First-principles data

Crystal & Space group & Functional & Mean atomic volume [A^3/atom] & experiment \\
\hline
Mn7SiO12 & I41/acd & r2SCAN+U, at 300 K with vibrations & 10.6 & volume = 10.19 Å³/atom (diffraction) \\
Co3S4 & Fd-3m, no. 227 & r2SCAN+D4 & 14.9 & volume = 14.84 Å³/atom (diffraction) \\
BeBr2 & Ibam, no. 72 & rVV10 & 26.3 & volume = 26.77 Å³/atom (diffraction) \\
Mn3Al2Si3O12 & Ia-3d & rev-vdW-DF2 & 9.9 & volume = 9.79 Å³/atom (261 K, diffraction) \\
wulfenite (PbMoO4) & - & r2SCAN0 & 14.8 & volume = 14.88 Å³/atom (diffraction) \\
NaNO2 & Imm2, no. 44 & revTPSS & 13.8 & volume = 13.83 Å³/atom (diffraction) \\
RhSn2 & I4/mcm, no. 140 & revPBE & 20.6 & volume = 19.25 Å³/atom (diffraction) \\
CdSiP2 & I-42d, no. 122 & HSEsol & 20.8 & - \\
ZrSiS & P4/nmm, no. 129 & r2SCANh & 17.0 & volume = 16.86 Å³/atom (diffraction) \\
erlichmanite (OsS2) & - & DFT-r2SCAN & 15.0 & volume = 14.79 Å³/atom (diffraction) \\
beta-Ge3N4 & P63/m & optB88-vdW & 12.7 & - \\
trirutile CoSb2O6 & - & vdW-DF3-opt2 & 11.5 & volume = 11.14 Å³/atom (diffraction) \\
gaspéite (NiCO3) & - & PBE0 & 9.0 & volume = 9.05 Å³/atom (diffraction) \\
CaCl2-type CaBr2 & Pnnm, no. 58 & PET-OMATPES (a learned potential that was trained on r2SCAN), at its own relaxed structure and not DFT's & 33.1 & volume = 32.74 Å³/atom (diffraction) \\
AgTaO3 & R3c, no. 161 & PBE0 & 12.2 & volume = 12.10 Å³/atom (diffraction) \\
CuF & F-43m, no. 216 & RPBE & 15.5 & - \\